{"formula": "C₃H₉Cl₃N₂Si", "sg": "P2₁/c", "experimental value": "volume = 12.25 Å³/atom (diffraction)", "xc": "r²SCAN+rVV10", "volume [Å³ per atom]": 11.8}
{"formula": "Br₆Mo", "sg": "R3̄", "xc": "r²SCAN+rVV10", "volume [Å³ per atom]": 28.5}
{"formula": "BaNb₅O₁₃", "sg": "Pbcm", "xc": "DFT (r2SCAN)", "volume [Å³ per atom]": 13.5}
{"formula": "CuMnTe4", "sg": "P2/m", "xc": "r²SCAN+rVV10", "volume [Å³ per atom]": 26.1}
{"formula": "S₈Sc₅Y₃", "sg": "R3̄m", "xc": "DFT (r2SCAN)", "volume [Å³ per atom]": 19.0}
{"formula": "rocksalt HRh", "xc": "DFT (r2SCAN)", "volume [Å³ per atom]": 8.1}
{"formula": "ordered Ba₀.₅Sr₀.₅", "sg": "P6̄m2", "xc": "DFT (r2SCAN)", "volume [Å³ per atom]": 61.6}
{"formula": "ClIPdSe", "sg": "P1̄", "xc": "r²SCAN+rVV10", "volume [Å³ per atom]": 26.7}